ordered ZrS0.5Se1.5, two-dimensional crystal by RPBE → orientationally averaged effective hole mass (harmonic average) 0.198 mₑ
Li2TaSbO6 (R3, #146) by MACE-MPA-0 (machine-learned potential) → Voigt–Reuss–Hill shear modulus 92.89 GPa, Young's modulus (Voigt–Reuss–Hill average) 222.7 GPa, C11 227.5 GPa, C12 39.40 GPa, C13 83.06 GPa, C33 253.6 GPa
rock-salt NbN by revPBE (remark: doubtful: the cell's symmetry or starting geometry may have kept it from a lower structure) → C44 80.86 GPa; vs measured: C44 = 117 GPa (295 K, neutron scattering)
epsilon-CoSi by GFN1-xTB (tight binding) → Voigt–Reuss–Hill shear modulus 73.74 GPa, Young's modulus (Voigt–Reuss–Hill average) 196.3 GPa, C11 315.0 GPa, C12 133.2 GPa, C44 64.09 GPa, ν_VRH 0.331; vs measured: C11 = 354.3 GPa (single crystal, 6.5 K, sound velocities), C12 = 131.3 GPa (single crystal, 300 K), C44 = 115.9 GPa (single crystal, 300 K)
HfTaC (P3m1, #156) by DFT (r2SCAN) → density of states within about 0.2 eV of the Fermi energy 0.855 states/eV per atom, average Fermi velocity 3.182 10⁵ m/s
potarite (PdHg) (P4/mmm, #123), biaxial ε_∥ = +4.5%, (001) plane by DFT (r2SCAN) → frequency of the lowest Γ-point optical mode (negative values denote imaginary frequencies) 129.1 cm-1
Mn3AlC (Pm-3m, #221), treated as non-magnetic by DFT (PBE) (remark: doubtful: it includes the strain energy of another functional's geometry) → energy relative to the FM-initialized state 202.3 meV per Mn atom
YGaO3 (C2/m) by MACE-MPA-0 (machine-learned potential) (remark: without LO-TO splitting) → ω_max(Γ) 677 cm-1
Ru2PtNi (P4mm, #99), biaxial ε_∥ = +2.4%, (001) plane by DFT (PBEsol) → average volume per atom 13.3 Å³ per atom
Pb2TiSnO6 (Amm2, #38) by DFT (PBEsol) → frequency of the lowest Γ-point optical mode (negative values denote imaginary frequencies) -52.43 cm-1, average high-frequency dielectric constant 6.573
NiFe (P4mm, #99), biaxial ε_∥ = -0.5%, (001) plane by PET-OMat-S (machine-learned potential) → average volume per atom 11.1 Å³ per atom; vs measured: unstrained NiFe (P4/mmm): volume = 11.49 Å³/atom (diffraction)
CrB-type CuZr by DFT (r2SCAN) (remark: doubtful) → average Fermi velocity 2.485 10⁵ m/s
Li2ZrTeO6 (R3, #146), biaxial ε_∥ = -0.8%, (0001) plane by SevenNet-0 (machine-learned potential) → average volume per atom 11.1 Å³ per atom; vs measured: unstrained Li2ZrTeO6 (R3): volume = 10.70 Å³/atom (diffraction)
NbWMoS6, sheet by vdW-DF-C09 → density of states within about 0.2 eV of the Fermi energy 0.378 states/eV per atom
gamma-TiAl (P4/mmm, #123), biaxial ε_∥ = +1.2%, (100) plane by DFT (PBEsol) (remark: without LO-TO splitting) → ω_max(Γ) 297 cm-1
ordered AlP0.5As0.5 (Pm, #6) by PET-OMAD-S (machine-learned potential) → total energy with respect to the Cm-ordered phase 2.248 meV atom⁻¹
CdRuPBi (R3m, #160) by DFT (r2SCAN) → density of states within about 0.2 eV of the Fermi energy 0.546 states/eV per atom, average Fermi velocity 5.103 10⁵ m/s
CaSc2Sn2 (P4mm), at 6 GPa by DFT (PBEsol) → lattice parameter a 4.668 angstrom, c lattice constant 6.684 angstrom, mass per unit volume 4.188 g/cc, average nearest-neighbor distance ⟨d_NN⟩ 2.786 angstrom, shortest center-to-vertex distance in the Sn coordination polyhedron 2.721 angstrom, first-shell Sn bond distance (max.) 2.931 angstrom
ordered Mg0.5Zn0.5O (Pmc21, #26), under uniaxial strain of +2% in the [100] direction, other dimensions fixed by DFT (PBEsol) → computed E_g 1.96 eV; vs measured: Mg0.5Zn0.5O (alloy): band gap = 4.5 eV (film, metastable solid solution)
AuAlSe2 (P63/mmc, #194) by DFT (LDA) → average volume per atom 21.9 Å³ per atom
La2MoN2O2 (P-6m2, #187), at p = 2.5 GPa by DFT (PBE) → total magnetic moment per atom 0.15 μB per atom
ordered Hf0.75Zr0.25O2 (P1, #1) by DFT (r2SCAN) → average electron effective mass 1.92 mₑ
Cr4C3N (Pm-3m, #221) by PET-OMat-S (machine-learned potential) (remark: not the ground state; without LO-TO splitting) → ω_max(Γ) 553 cm-1
Zr2TaTiSi4 (Pm, #6), uniaxial strain ∥ [100]: +2% by DFT (PBEsol) → average volume per atom 16.2 Å³ per atom